Formation energy: theory against experiment

rhombohedral HoOF
- calculated, SevenNet-l3i5 (machine-learned potential): -3.926 eV/atom
- calculated, r²SCAN: -4.253 eV/atom
- calculated, vdW-DF3-opt2: -4.116 eV/atom
- calculated, GGA-PBEsol: -3.774 eV/atom
- calculated, optB86b-vdW: -4.094 eV/atom
- calculated, r²SCAN+rVV10: -4.338 eV/atom
- expt.: -1220 kJ/mol, or -4.21 eV/atom (formation enthalpy, powder, 298 K, oxide melt drop solution calorimetry)

LiH2PO4 (Pna21)
- calculated, r²SCAN+rVV10: -1.984 eV/atom
- calculated, r²SCAN: -1.957 eV/atom
- expt.: -1586.6 kJ/mol, or -2.0555 eV/atom (formation enthalpy, 298 K)

ErFeO3 orthoferrite
- calculated, B3LYP: -2.87 eV/atom
- calculated, r²SCAN+U: -2.917 eV/atom
- calculated, GGA-PBEsol: -2.517 eV/atom
- calculated, PBE0: -2.808 eV/atom
- calculated, LDA: -2.787 eV/atom
- calculated, r²SCAN: -2.856 eV/atom
- calculated, HSE: -2.79 eV/atom
- calculated, GGA-PBE: -2.437 eV/atom
- expt.: -1400 kJ/mol, or -2.903 eV/atom (formation enthalpy, 298.15 K, solid-state electrochemical cells and DSC)
- expt.: -1397 kJ/mol, or -2.896 eV/atom (formation enthalpy, compiled experimental thermochemistry)

monoclinic TiO
- calculated, LDA: -2.974 eV/atom
- calculated, SevenNet-l3i5 (machine-learned potential): -2.499 eV/atom
- calculated, GGA-PBE: -2.574 eV/atom
- calculated, SevenNet-0 (machine-learned potential): -2.478 eV/atom
- calculated, r²SCAN+rVV10: -2.806 eV/atom
- calculated, MACE-MPA-0 (machine-learned potential): -2.582 eV/atom
- calculated, r²SCAN: -2.75 eV/atom
- calculated, GGA-PBEsol: -2.67 eV/atom
- expt.: -519.61 kJ/mol, or -2.6927 eV/atom (formation enthalpy, s-A (low-temperature), 298 K)
- expt.: -542.7 kJ/mol, or -2.812 eV/atom (formation enthalpy, monoclinic, 298 K)
- expt.: -542.66 kJ/mol, or -2.8121 eV/atom (formation enthalpy, alpha)